Calculated properties

Compound & Symmetry & Method & Volume [Å³ per atom] & measured \\
\hline
MnCo2B4 & Immm & DFT (r2SCAN) & 7.7 & - \\
In2N & P4/nmm & DFT (r2SCAN) & 19.6 & - \\
MgTcO3 & R3c & DFT (r2SCAN) & 10.6 & - \\
S4O12 & P-421c & r²SCAN+D4 & 13.3 & S4O12 (Pna21): volume = 14.49 Å³/atom (diffraction) \\